Simulation summary

| Crystal | Symmetry | System | Method | Remark | Computed band gap [eV] | lab value |
|---|---|---|---|---|---|---|
| Ag2HgSnSe3S | P1, triclinic | - | HSE06 | - | 0.96 | - |
| TlCuHfSe3 | Cmcm, orthorhombic | - | r2SCANh | - | 1.28 | - |
| Mg23Zn8SnS32 | P-42m, tetragonal | - | DD-RSH-CAM with spin-orbit coupling | - | 2.88 | - |
| S2O5F2 | P-421c, tetragonal | - | an optimally tuned hybrid | - | 11.30 | - |
| AgIn2PSe2 | I-4m2, tetragonal | - | HSE06 | - | 0.86 | - |
| WO2F2 (tungsten difluoride dioxide) | Pmc21, orthorhombic | - | DD-RSH-CAM with spin-orbit coupling | - | 6.27 | - |
| LaC2BrO6 | C2/c, monoclinic | - | HSE06 | - | 4.95 | - |
| Ca8Ge7AsO24 | P-1, triclinic | - | r2SCANh | - | 0.00 | - |
| TiGe15Te8Se8 | P1, triclinic | - | HSE06 | - | 0.82 | - |
| β-InSe | P63/mmc | - | HSE06+D3 | - | 1.21 | band gap 1.28 eV |
| ZnTiTa2O8 | P2, monoclinic | - | HSE06 | - | 4.49 | - |
| Ba2US6 | P42/nmc, tetragonal | - | r2SCAN | - | 0.43 | - |
| CsLaP2S6 | P21/c, monoclinic | - | HSE06 | - | 3.96 | - |
| CaNd2Te4 | I-42d, tetragonal | - | an optimally tuned hybrid | 4f levels left out | 1.88 | - |
| PtGeTe | P213 | - | HSE06 | - | 0.52 | - |
| HgIn2Te2 | P21/m, monoclinic | - | HSE06 | - | 0.00 | - |
| Ag2CdSnSeS3 | Pc, monoclinic | - | HSE06 | - | 1.50 | - |
| Rb8Li8Mg7CoO16 | Cm | - | HSE06 | - | 3.61 | - |
| TlBa8Ag7Te8F8 | I-4m2 | - | HSE06 | - | 1.84 | - |
| Bi2GeO5 | Cmc21, orthorhombic | - | HSE06 | - | 3.71 | Bi2GeO5 (orthorhombic, Cmc21): optical gap 3.35 eV (powder, nanostructure, from absorption edge near 370 nm, nanosheet microflowers, UV-vis diffuse reflectance) |
| GeAs4Te7 | P-3m1, trigonal | - | G0W0 with spin-orbit coupling | - | 0.41 | - |
| YRh2Sn | I4/mmm, tetragonal | - | r2SCAN | - | 0.00 | - |
| ZrCoBi | F-43m, cubic | - | r2SCAN+rVV10 | - | 1.14 | - |
| Ga12Si36C36PN11 | Cm | - | HSE06 | - | 3.44 | - |
| CaGa2O4 (calcium gallate) | P21/c, monoclinic | - | HSE06 | - | 4.88 | - |
| BiSbO4 (bismuth antimonate) | Pnna, orthorhombic | - | HSE06 | - | 4.22 | - |
| ordered Mg0.5Zn0.5Se0.5S0.5 | P3m1, trigonal | - | HSE06 | - | 3.13 | - |
| BaV2O6 (barium metavanadate) | C222, orthorhombic | - | HSE06 | - | 4.51 | - |
| NiCoCr4S8 | F-43m, cubic | - | HSE06 | - | 1.37 | - |
| Ni2SiO4 (nickel orthosilicate) | Pnma, orthorhombic | - | r2SCAN | - | 2.65 | - |
| ZnGa2GeN4 | Pmn21, orthorhombic | - | HSE06 | - | 3.19 | ZnGa2GeN4 (alloy, P63mc): band gap 3.02 eV |
| TaCd8GaSn4Ge2P16 | I-4 | no spin | r2SCANh | - | 1.43 | - |